Simulation summary

crystal; symmetry; system; method; calculated band gap [eV]; measured
Mg2GeZnO4; P2/m; -; revTPSS; 1.58; -
SnSSe; Imma; (110) surface, 5.3 Å film; PBE+D3(BJ); 0.95; SnSSe (alloy, P-3m1): band gap 1.59 eV (nanostructure, diffuse reflectance)
RhAl; -; (110)-oriented film, thickness ≈ 8 Å, Fe substituted for the outermost Al; LDA; 0.00; -
Mg5CdO6; C2/m; (100)-oriented surface, 13.9 Å thick; r2SCAN; 1.56; -